Calculated properties

Compound, Symmetry, System, Functional, Remark, Result, lab value
Ta3SiC4, P-43m, -, PBEsol, -, density of states within about 0.2 eV of the Fermi level 0.542 states/eV per atom, -
bct tin, I4/mmm, "(110) plane strained biaxially by +2.4%, remaining dimensions unchanged", PBEsol, -, "density of states within about 0.2 eV of the Fermi level 0.532 states/eV per atom; mean Fermi velocity 14.95 10⁵ m/s; mean in-plane stress, positive in tension 2.535 GPa", -
InBi, P4/nmm, +2.4% uniaxial strain along [001], PBE+D3(BJ), -, "density of states within about 0.2 eV of the Fermi level 0.267 states/eV per atom; mean Fermi velocity 6.670 10⁵ m/s; energy relative to the unstrained cell 1.488 meV/atom; uniaxial stress, positive in tension 0.593 GPa", -
ZrWSi2, Pmmm, at 3 GPa, r2SCAN, -, density of states within about 0.2 eV of the Fermi level 0.510 states/eV per atom; mean Fermi velocity 5.862 10⁵ m/s, -
HfZrN2, P4/nmm, +2.4% [100]/[001] shear strain, PBEsol, -, density of states within about 0.2 eV of the Fermi level 0.299 states/eV per atom; energy relative to the unstrained cell 2.748 meV/atom; shear stress 3.061 GPa, -
CuAl3, P-3m1, -, PBE, -, density of states within about 0.2 eV of the Fermi level 0.344 states/eV per atom; mean Fermi velocity 9.984 10⁵ m/s; shear modulus (Hill average) 35.68 GPa; Young's modulus (Hill average) 94.87 GPa; elastic constant C11 136.4 GPa; elastic constant C12 67.01 GPa, -
rocksalt lanthanum monosulfide, -, -, PBE, -, density of states within about 0.2 eV of the Fermi level 0.472 states/eV per atom; mean Fermi velocity 8.497 10⁵ m/s, -
face-centered cubic nickel, -, -, r2SCAN, -, density of states within about 0.2 eV of the Fermi level 1.216 states/eV per atom; mean Fermi velocity 3.584 10⁵ m/s; spin polarisation near the Fermi level -76.88 %; largest spin moment on one atom 0.836 μB, "ordered moment 0.62 μB (for Ni, neutron scattering)"
La2Cu2In, P4/mbm, -, PBE+D3, -, density of states within about 0.2 eV of the Fermi level 0.772 states/eV per atom, -
Ti5C2N3, I4/mmm, -, revTPSS, -, density of states within about 0.2 eV of the Fermi level 0.347 states/eV per atom, -
AlInGa2Sb4, P222, -, optB88-vdW, doubtful, density of states within about 0.2 eV of the Fermi level 0.412 states/eV per atom, -
ZrSi4CGe4, R3m, at 3 GPa, LDA, -, density of states within about 0.2 eV of the Fermi level 0.540 states/eV per atom, -
TiNbMo2, C2/m, -, LDA, -, density of states within about 0.2 eV of the Fermi level 1.088 states/eV per atom; mean Fermi velocity 4.595 10⁵ m/s, -
Bi2CrCoO6, P4mm, -, PBE, -, density of states within about 0.2 eV of the Fermi level 0.276 states/eV per atom; spin polarisation near the Fermi level 80.15 %; largest spin moment on one atom 2.101 μB, -
NiI2, R-3m, at 3 GPa, LDA, -, density of states within about 0.2 eV of the Fermi level 0.910 states/eV per atom; mean Fermi velocity 3.050 10⁵ m/s; spin polarisation near the Fermi level 6.44 %; largest spin moment on one atom 0.850 μB, "NiI2 (R-3m) at ambient pressure: ordered moment 1.6 μB (for Ni, at 4.2 K)"
HfTaCSi, R3m, (0001)-plane biaxial strain: +1.2%, PBE, -, "density of states within about 0.2 eV of the Fermi level 0.706 states/eV per atom; mean Fermi velocity 3.698 10⁵ m/s; energy relative to the unstrained cell 2.568 meV/atom; mean in-plane stress, positive in tension 1.879 GPa", -
In3Sn, Cmmm, (010)-plane biaxial strain: +0.75%, revPBE, -, density of states within about 0.2 eV of the Fermi level 0.472 states/eV per atom; mean Fermi velocity 9.618 10⁵ m/s, -
Ga4NAs3, Cmmm, at 4 GPa, PBE, -, density of states within about 0.2 eV of the Fermi level 0.386 states/eV per atom, -
Nb2Mo, Fmmm, -, PBEsol, -, "density of states within about 0.2 eV of the Fermi level 0.843 states/eV per atom; mean Fermi velocity 6.221 10⁵ m/s; shear modulus (Hill average) 61.49 GPa; Young's modulus (Hill average) 168.2 GPa; Drude plasma energy (mean over directions) 8.149 eV; resistivity times mean free path, ρλ (mean over directions) 5.780 10⁻¹⁶ Ω m²", -
Cu2MgHfSe4, P-3m1, -, PBE, -, density of states within about 0.2 eV of the Fermi level 0.454 states/eV per atom, -
IrCu2Al6, P2/m, -, LDA, -, density of states within about 0.2 eV of the Fermi level 0.333 states/eV per atom, -
MnFePtPd5, Pmmm, -, PBE, -, density of states within about 0.2 eV of the Fermi level 0.721 states/eV per atom; spin polarisation near the Fermi level -10.04 %; largest spin moment on one atom 3.768 μB, -
cadmium silicon phosphide, P3m1, -, rVV10, -, density of states within about 0.2 eV of the Fermi level 0.360 states/eV per atom; mean Fermi velocity 3.371 10⁵ m/s, -
PtAu, P-6m2, -, PBEsol, doubtful, density of states within about 0.2 eV of the Fermi level 0.505 states/eV per atom, -
La2CrMnS6, Fm-3m, with the lattice vectors of La2TiMnS6, PBEsol, -, density of states within about 0.2 eV of the Fermi level 0.319 states/eV per atom; spin polarisation near the Fermi level 55.71 %; largest spin moment on one atom 3.217 μB, -
Ca2AgSn, Amm2, "uniaxial strain ∥ [001]: -2.4%, transverse dimensions constant", PBE, -, density of states within about 0.2 eV of the Fermi level 0.499 states/eV per atom, -
Mn2Fe2PtNi3, Amm2, uniaxial strain ε = +0.5% along [100], PBEsol, -, "density of states within about 0.2 eV of the Fermi level 0.993 states/eV per atom; spin polarisation near the Fermi level -21.50 %; largest spin moment on one atom 3.106 μB; energy relative to the unstrained cell 0.035 meV/atom; uniaxial stress, positive in tension 1.005 GPa", -
Pt2AgZn, Pmmm, +2% biaxial strain in the (100) plane, WC, -, density of states within about 0.2 eV of the Fermi level 0.364 states/eV per atom; mean Fermi velocity 7.654 10⁵ m/s, -
TaW, Cmmm, -, rSCAN, -, density of states within about 0.2 eV of the Fermi level 0.750 states/eV per atom; mean Fermi velocity 6.441 10⁵ m/s, -
B2 NiAl, Pm-3m, -, AM05, -, density of states within about 0.2 eV of the Fermi level 0.417 states/eV per atom; mean Fermi velocity 7.288 10⁵ m/s; shear modulus (Hill average) 79.44 GPa; Young's modulus (Hill average) 206.8 GPa; energy relative to the CuPt type structure -262.9 meV/atom; Poisson's ratio (Hill average) 0.302, "shear modulus 71.5 GPa (polycrystal, 295 K), Young's modulus 188 GPa, Poisson's ratio 0.31 (single crystal, aggregate average of measured single-crystal constants)"
MoReTe4, P-6m2, at 1 GPa, PBE, -, density of states within about 0.2 eV of the Fermi level 0.533 states/eV per atom; spin polarisation near the Fermi level 33.88 %, -
NaRbNbSe2, P3m1, -, PBEsol, -, density of states within about 0.2 eV of the Fermi level 0.528 states/eV per atom, -